First-principles data

| formula | symmetry | system | functional | volume [Å³/atom] | measured |
|---|---|---|---|---|---|
| NbSn₂LaO₆ | #123 | - | GGA-PBE | 16 | - |
| VLaO₃ | #221 | - | GGA-PBEsol | 11 | volume 11.96 Å³/atom (diffraction) |
| AlAg | #187 | - | SevenNet-0 (machine-learned potential) | 17 | AlAg (R-3m): volume 17.18 Å³/atom (diffraction) |
| MoWHf₂N₄ | #12 | at a pressure of 3 GPa | r²SCAN | 11 | - |
| ordered Ga₀.₆₂₅Al₀.₃₇₅As | #156 | P3m1 chemical order, 38% hetero-pairs | GFN1-xTB (tight binding) | 23 | - |
| Zn₄CdAu₂Ni | #166 | - | MACE-MPA-0 (machine-learned potential) | 16 | - |
| Zr₂Ca₂Se₃Te₃ | #38 | - | DFT-LDA | 30 | - |
| HgPb₂Cl₆ | #139 | - | r²SCAN | 28 | - |
| BiBa₄Sb | #107 | -3% equibiaxial strain in (001) | PET-OMat-S (machine-learned potential) | 43 | - |
| Cu₇MnSb₄ | #38 | uniaxial strain ∥ [001]: +1% | PET-OMat-S (machine-learned potential) | 17 | - |
| hexagonal WSi₂ | - | - | r²SCAN | 13 | WSi2 (I4/mmm): volume 13.48 Å³/atom (diffraction) |
| ordered Hf₀.₅Zr₀.₅Se₂ | #166 | -1.5% equibiaxial strain in (0001) | GGA-PBEsol | 21 | - |